First-principles data

Compound; Symmetry; System; Theory; Remark; Result; experimental value
Ni1 Pd1 Si1; #129; -; SevenNet-0 (machine-learned potential); -; "G_Hill 33.72 GPa; modulus of elasticity (Hill average) 95.47 GPa; second-order elastic constant C11 214.4 GPa; second-order elastic constant C12 166.2 GPa; second-order elastic constant C13 164.5 GPa; second-order elastic constant C33 301.9 GPa"; -
Ta2O5 (tantalum pentoxide); #2; fixed V2O5 cell; HSE06+D3(BJ); -; theoretical E_gap 4.77 eV; unstrained Ta2O5 (Amm2): band gap 4.0 eV (powder, diffuse reflectance)
Ge3InO; Cmcm; -; GGA-PBEsol; -; formation energy -0.12 eV/atom; -
TeS2 (tellurium disulfide); #166; -; r2SCAN+D3(BJ); -; "lattice constant a 3.789 Å; lattice constant c 17.93 Å; D_calc 4.284 g/cc; average nearest-neighbor distance ⟨dNN⟩ 2.676 Å"; -
Ga2 Pb1 Rb2 Sn1; #99; -; LDA; doubtful; "optical reflectance for 589 nm light 39.52 %; imaginary part of the refractive index at 589 nm 1.898"; -
K3AlF6 (potassium hexafluoroaluminate); #139; -; PET-MAD-S 1.6 (machine-learned potential); -; lowest zone-center optical phonon frequency (negative if imaginary) -134.2 cm⁻¹; -
Cs5AuO2Te; P4/mmm; -0.75% uniaxial strain along [001]; revTPSS; doubtful; harmonic average of the effective mass of holes over crystal directions 1.843 m0; -
Ag1 I1 Ni2 O6; #146; +1% isotropic strain within the (0001) plane; HSE; not the ground state; strain perpendicular to the (0001) plane -0.830 %; -